Benchmark for C4H5FO2 (P21/c)

Volume. Experiment gives 10.01 Å³/atom (150 K, diffraction). Calculations give 9.17 Å³/atom with r2SCAN+rVV10.